With MACE-MPA-0 (machine-learned potential), we obtain for EuPbS<sub>2</sub> (space group No. 166) a ΔE<sub>f</sub> of -1.33 eV atom⁻¹.
With DFT (PBE), we obtain for roquesite (CuInS<sub>2</sub>) (remark: doubtful: it includes the strain energy of another functional's geometry) a ΔE<sub>f</sub> of -0.50 eV atom⁻¹. Experimentally, it has a formation enthalpy of -222 kJ/mol (give or take 0.034, from 902 to 1,110 K, by Knudsen-cell mass spectrometry).
Calculations on YNbV<sub>5</sub>Sn<sub>6</sub> (space group No. 35) with DFT (PBEsol) (remark: doubtful: it includes the strain energy of another functional's geometry) yield a ΔE<sub>f</sub> of -0.31 eV atom⁻¹.
Calculations on Ru<sub>9</sub>Hg<sub>3</sub>B<sub>2</sub>C (space group No. 164) with AM05 (remark: doubtful: it includes the strain energy of another functional's geometry) yield a ΔE<sub>f</sub> of 0.18 eV atom⁻¹.
With PBE+D3(BJ), we obtain for Li<sub>3</sub>Al<sub>2</sub>GaS<sub>6</sub> (space group No. 5) a ΔE<sub>f</sub> of -1.10 eV atom⁻¹.
Calculations on WMoS<sub>4</sub> (space group No. 12) with optB86b-vdW (remark: doubtful: it includes the strain energy of another functional's geometry) yield a ΔE<sub>f</sub> of -1.02 eV atom⁻¹.
Calculations on Pb<sub>3</sub>ZrTi<sub>2</sub>O<sub>9</sub> (space group No. 6) with optB86b-vdW (remark: doubtful: it includes the strain energy of another functional's geometry) yield a ΔE<sub>f</sub> of -2.59 eV atom⁻¹.
With DFT (PBEsol), we obtain for Li<sub>4</sub>H<sub>8</sub>O<sub>4</sub>Br<sub>3</sub>Cl (space group No. 6) a ΔE<sub>f</sub> of -1.38 eV atom⁻¹.
Calculations on Y<sub>2</sub>Sc<sub>2</sub>InN<sub>5</sub> (space group No. 12) with PET-OMat-S (machine-learned potential) yield a ΔE<sub>f</sub> of -1.41 eV atom⁻¹.
With DFT (PBEsol), we obtain for Cu2SnS3 (space group Cc) a ΔE<sub>f</sub> of -0.37 eV atom⁻¹. Measurements on Cu2SnS3 (Cc) find a formation enthalpy of -263.8 kJ/mol (powder, measured enthalpy of 2CuS + SnS reaction).
With MACE-MPA-0+D3(BJ) (machine-learned potential), we obtain for α-Li<sub>2</sub>O a ΔE<sub>f</sub> of -2.06 eV atom⁻¹. In experiments on it, the formation enthalpy is -142.4 kcal/mol (fluorite type, 298 K).
Calculations on Ba<sub>3</sub>MgZn<sub>2</sub>B<sub>3</sub>O<sub>9</sub>F<sub>3</sub> (space group No. 146) with DFT (PBE) yield a ΔE<sub>f</sub> of -2.69 eV atom⁻¹.
With rev-vdW-DF2, we obtain for a sheet of α-GeSe (space group Pnma) (1 layer) a ΔE<sub>f</sub> of -0.13 eV atom⁻¹.
With SCAN, we obtain for CuAgTi3TeP6O24 (space group R3) (remark: doubtful: it includes the strain energy of another functional's geometry) a ΔE<sub>f</sub> of -2.42 eV atom⁻¹.
With DFT-LDA, we obtain for a two-dimensional crystal of MoVS<sub>4</sub> (space group No. 59) (1-layer-thick film) a ΔE<sub>f</sub> of -1.08 eV atom⁻¹.
With PET-OMAD-S (machine-learned potential), we obtain for half-Heusler MgPtSb a ΔE<sub>f</sub> of -0.69 eV atom⁻¹.